{"compound": "BeTe", "space_group": "F-43m", "method": "PBEsol", "volume [Å³ per atom]": 22.1}
{"compound": "beta-cristobalite SiO2", "space_group": "I-42d", "system": "+1.5% biaxial strain in the (001) plane", "method": "non-SCC DFTB (tight binding)", "volume [Å³ per atom]": 14.4, "measured": "unstrained SiO2 (P3121): volume = 12.62 Å³/atom (diffraction)"}
{"compound": "tetragonal NbSiC2", "space_group": "P-4m2", "method": "LDA", "volume [Å³ per atom]": 12.0}
{"compound": "half-Heusler HfPtGe", "system": "+2.4% uniaxial strain parallel to [001]", "method": "r2SCAN", "volume [Å³ per atom]": 19.3}